At the BLYP level, antifluorite magnesium stannide shows a stiffness matrix element C33 of 66.7 GPa, a stiffness matrix element C44 of 30.1 GPa and a stiffness matrix element C66 of 30.1 GPa. As measured, it has a C44 of 36.6 GPa (300 K).
According to r²SCAN+D3, zircon-type holmium orthovanadate has a stiffness matrix element C33 of 339 GPa, a stiffness matrix element C44 of 51.1 GPa and a stiffness matrix element C66 of 19.0 GPa. Measurements on HoVO4 (I41/amd) find a C33 of 310.5 GPa, a C44 of 48.5 GPa and a C66 of 16.07 GPa.
At the LDA level, matlockite-type lead fluorobromide shows a stiffness matrix element C33 of 61.2 GPa, a stiffness matrix element C44 of 23.7 GPa and a stiffness matrix element C66 of 35.9 GPa.
According to revPBE+D3, hausmannite (trimanganese tetraoxide) (remark: D3 may have made this false) has a stiffness matrix element C33 of 142 GPa, a stiffness matrix element C44 of 41.3 GPa and a stiffness matrix element C66 of 21.1 GPa.
At the LAK level, orthorhombic rubidium tetrachlorocuprate (Rb2CuCl4) [Cmce, #64] shows a stiffness matrix element C33 of 32.7 GPa, a stiffness matrix element C44 of 14.3 GPa and a stiffness matrix element C66 of 4.3 GPa.
According to revTPSS, zinc-blende GaAs [F-43m] has a stiffness matrix element C33 of 106 GPa, a stiffness matrix element C44 of 54.0 GPa and a stiffness matrix element C66 of 54.0 GPa. In the lab, it shows a C44 of 59.9 GPa (zincblende, single crystal, 77 K).
According to BLYP, bcc lithium metal has a stiffness matrix element C33 of 14.8 GPa, a stiffness matrix element C44 of 11.2 GPa and a stiffness matrix element C66 of 11.2 GPa. Measurements on Li (Im-3m) find a C44 of 8.8 GPa (300 K).
At the r²SCAN+D3 level, Mg2Si [Fm-3m] shows a stiffness matrix element C33 of 132 GPa, a stiffness matrix element C44 of 52.7 GPa and a stiffness matrix element C66 of 52.7 GPa. When it is measured, the C44 is 46 GPa.
At the RPBE level, hexagonal ReB2 [P63/mmc] shows a stiffness matrix element C33 of 993 GPa, a stiffness matrix element C44 of 255 GPa and a stiffness matrix element C66 of 234 GPa. Measurements on ReB2 (P63/mmc) find a C33 of 1023 GPa (hexagonal ReB2 type, 295 K, resonant ultrasound spectroscopy), a C44 of 269 GPa (hexagonal ReB2 type, 295 K, resonant ultrasound spectroscopy) and a C66 of 241 GPa (hexagonal ReB2 type, 295 K, resonant ultrasound spectroscopy).
At the vdW-DF3-opt2 level, cubic potassium tetracyanomercurate (K2Hg(CN)4) [Fd-3m, #227] shows a stiffness matrix element C33 of 22.5 GPa, a stiffness matrix element C44 of 1.5 GPa and a stiffness matrix element C66 of 1.5 GPa.
According to rev-vdW-DF2, wurtzite beryllium oxide has a stiffness matrix element C33 of 477 GPa, a stiffness matrix element C44 of 139 GPa and a stiffness matrix element C66 of 159 GPa. As measured, it has a C33 of 491.6 GPa (bromellite, single crystal), a C44 of 148 GPa (bromellite) and a C66 of 167 GPa (hexagonal).
At the BEEF-vdW level, hafnium tin carbide MAX phase [P63/mmc, #194] shows a stiffness matrix element C33 of 246 GPa, a stiffness matrix element C44 of 97.9 GPa and a stiffness matrix element C66 of 89.6 GPa.
According to B3LYP, orthorhombic perovskite lanthanum gallate has a stiffness matrix element C33 of 305 GPa, a stiffness matrix element C44 of 97.8 GPa and a stiffness matrix element C66 of 106 GPa.
According to r²SCAN+D3, perovskite calcium stannate has a stiffness matrix element C33 of 268 GPa, a stiffness matrix element C44 of 81.7 GPa and a stiffness matrix element C66 of 101 GPa.
According to rev-vdW-DF2, tetragonal diiron arsenide (Fe2As) [P4/nmm, #129] has a stiffness matrix element C33 of 306 GPa, a stiffness matrix element C44 of 23.1 GPa and a stiffness matrix element C66 of 56.6 GPa.
At the BEEF-vdW level, hexagonal close-packed thulium shows a stiffness matrix element C33 of 94.6 GPa, a stiffness matrix element C44 of 29.9 GPa and a stiffness matrix element C66 of 30.4 GPa. Measurements on it find a C33 of 81.5 GPa (ultrasonic velocities at room temperature) and a C44 of 28.2 GPa (ultrasonic velocities at room temperature).